First-principles data

Al₀.₆₇Sc₀.₃₃N in the layered hexagonal phase constrained flat, with anion-site O at 6.25% and compensating cation vacancies at 2.08% of cation sites (stress-free, one quasi-random Al31Sc16N45O3 cell) was studied in DFT (PBEsol) (remark: not checked against measurements), where its a lattice parameter equals 3.432 Å and its cell length c equals 4.270 Å.

In experiments on Be2Re (P63/mmc), a = 4.354, c = 7.101 Å (MgZn2 type). Within DFT (PBEsol), hexagonal Laves phase Be₂Re is found to have a unit-cell parameter a of 4.3437 Å and a cell length c of 7.085 Å.

Within DFT (PBEsol), Pca2₁ Hf₀.₅Zr₀.₅O₂ with 6.25% Nb on cation sites and 3.12% N on anion sites (stress-free, one quasi-random Hf15Zr15Nb2O62N2 cell) (remark: not checked against measurements) is found to have an a lattice parameter of 5.241 Å, a b-axis lattice constant of 5.024 Å and a cell length c of 5.054 Å.

Within DFT (PBEsol), scandium-doped wurtzite GaN (8.33% of cation sites) ((0001) film at +3% biaxial strain, one quasi-random Ga44Sc4N48 cell) (remark: not checked against measurements) is found to have an a lattice parameter of 3.306 Å and a cell length c of 5.101 Å.

Measurements on TiSi2 (Fddd) find a = 4.8, b = 8.27, c = 8.55 Å (quoted from Rosenkranz and Frommeyer, on the paper's own axes). Within DFT (r2SCAN), TiSi2 [Fddd] (axes a < b < c) is found to have a unit-cell parameter a of 4.779 Å, a cell length b of 8.227 Å and a cell length c of 8.523 Å.

Within DFT (PBEsol), wz-AlN:Zn,V with 8.33% Zn and 4.17% V as percentages of all cation sites (stress-free, one quasi-random Al42Zn4V2N48 cell) (remark: not checked against measurements) is found to have an a lattice parameter of 3.127 Å and a cell length c of 5.006 Å.

In experiments on AuAl2 (Fm-3m), a = 6.01 Å (fluorite type). AuAl2 [Fm-3m] was studied in DFT (r2SCAN), where its unit-cell parameter a equals 6.005 Å.

aluminum-doped wurtzite Ga₀.₇₅Sc₀.₂₅N (25% of cation sites) (stress-free, one quasi-random Ga24Sc12Al12N48 cell) was studied in DFT (r2SCAN), where its a lattice parameter equals 3.257 Å and its cell length c equals 5.142 Å.

wurtzite AlN with Zn on 25% of the cation sites and Ge on 25% of the cation sites (stress-free, one quasi-random Al24Zn12Ge12N48 cell) was studied in DFT (LDA) (remark: not checked against measurements), where its a lattice parameter equals 3.121 Å and its cell length c equals 5.063 Å.

Within DFT (PBEsol), cubic rocksalt (B1) Ga₀.₇₅Sc₀.₂₅N with 8.33% lutetium substitution on the cation sublattice (stress-free, one quasi-random Ga32Sc12Lu4N48 cell) (remark: not checked against measurements) is found to have an a lattice parameter of 4.341 Å.

Within DFT (r2SCAN), orthorhombic Pca2₁ ZrO₂ ((101) film at -3% biaxial strain) (remark: not checked against measurements) is found to have an a lattice parameter of 5.286 Å, a b-axis lattice constant of 4.920 Å and a cell length c of 5.093 Å.

Within DFT (PBEsol), cubic zinc-blende Al₀.₇₅Sc₀.₂₅N with Hf substituted on 6.25% of the cation sites and 2.08% of the cation sites left vacant for charge compensation (stress-free, one quasi-random Al32Sc12Hf3N48 cell) (remark: not checked against measurements) is found to have an a lattice parameter of 4.536 Å.

Within r2SCAN+rVV10, Lu-doped layered hexagonal AlN (16.7% of cation sites, layers held flat) (clamped to the wurtzite phase's (0001) plane at 0% biaxial strain, one quasi-random Al40Lu8N48 cell) (remark: not checked against measurements) is found to have an a lattice parameter of 3.207 Å and a cell length c of 4.563 Å.

cubic rocksalt (B1) GaN with 50% scandium substitution on the cation sublattice (stress-free, one quasi-random Ga24Sc24N48 cell) was studied in DFT (LDA), where its a lattice parameter equals 4.319 Å.

gallium-doped wurtzite Al₀.₆₇Sc₀.₃₃N (33.3% of cation sites) (stress-free, one quasi-random Sc16Al16Ga16N48 cell) was studied in r2SCAN+rVV10, where its a lattice parameter equals 3.278 Å and its cell length c equals 5.102 Å.

anatase TiO2 with 1 Sr for Ti and 2 interstitial H in 8 formula units (lowest arrangement found, stress-free, space group P2, the ideal anatase cell's axes a ≤ b) was studied in DFT (LDA) (remark: not checked against measurements), where its unit cell parameter a equals 3.707 Å, its b-axis length equals 3.707 Å, its unit-cell dimension c equals 10.573 Å, its unit-cell volume per formula unit (V/Z) equals 36.30 Å³ and its maximum deviation from 90° of the angles between lattice vectors equals 1.2 °.

tantalum hemicarbide [No. 164] was studied in DFT (r2SCAN), where its unit-cell parameter a equals 3.110 Å, its cell length c equals 4.942 Å and its ΔE_f (against diamond) equals -0.73 eV/atom.

TiO₂ in the rutile structure with Mg on 1 of the Ti sites and 1 O site left vacant in 8 formula units (lowest arrangement found, (110) film at -2% biaxial strain, space group Cm, the ideal rutile cell's axes a ≤ b) was studied in DFT (LDA) (remark: not checked against measurements; for one orientation of the dopants), where its unit cell parameter a equals 4.551 Å, its b-axis length equals 4.551 Å, its unit-cell dimension c equals 2.893 Å, its unit-cell volume per formula unit (V/Z) equals 29.91 Å³ and its maximum deviation from 90° of the angles between lattice vectors equals 3.4 °.

Within DFT (LDA), TiO₂:Sn (rutile, 6 Sn_Ti in 8 f.u.) (one quasi-random cell, stress-free, space group Imm2, the ideal rutile cell's axes a ≤ b) (remark: not checked against measurements) is found to have a unit cell parameter a of 4.683 Å, a b-axis length of 4.683 Å, a unit-cell dimension c of 3.129 Å and a unit-cell volume per formula unit (V/Z) of 34.32 Å³.

Within DFT (r2SCAN), layered hexagonal (held flat) Al0.75Sc0.25N with Y on 16.7% of the cation sites (clamped to the wurtzite phase's (0001) plane at -1% biaxial strain, one quasi-random Al28Sc12Y8N48 cell) (remark: not checked against measurements) is found to have an a lattice parameter of 3.321 Å and a cell length c of 4.754 Å.

Within DFT (PBEsol), the polar Pca2₁ phase of ZrO₂ with 6.25 cat.% Sn (stress-free, one quasi-random Zr30Sn2O64 cell) (remark: not checked against measurements) is found to have an a lattice parameter of 5.263 Å, a b-axis lattice constant of 5.048 Å and a cell length c of 5.073 Å.

ZrO₂:Ba (Pca2₁, 6.25% cation-site substitution, 3.12% of O sites vacant for charge balance) ((001) film at -2% biaxial strain, one quasi-random Zr30Ba2O62 cell) was studied in r2SCAN+rVV10 (remark: not checked against measurements), where its a lattice parameter equals 5.209 Å, its b-axis lattice constant equals 4.955 Å and its cell length c equals 5.212 Å.

rutile TiO₂ with 2 O replaced by N, plus 1 O vacancy, per 16 formula units (lowest arrangement found, stress-free, space group Cm, the ideal rutile cell's axes a ≤ b) was studied in DFT (PBEsol) (remark: not checked against measurements), where its unit cell parameter a equals 4.605 Å, its b-axis length equals 4.605 Å, its unit-cell dimension c equals 2.958 Å, its unit-cell volume per formula unit (V/Z) equals 31.35 Å³ and its maximum deviation from 90° of the angles between lattice vectors equals 1.0 °.

Within r2SCAN+rVV10, zinc blende Al0.75Sc0.25N with In on 2.08% of the cation sites (stress-free, one quasi-random Al35Sc12InN48 cell) (remark: not checked against measurements) is found to have an a lattice parameter of 4.502 Å.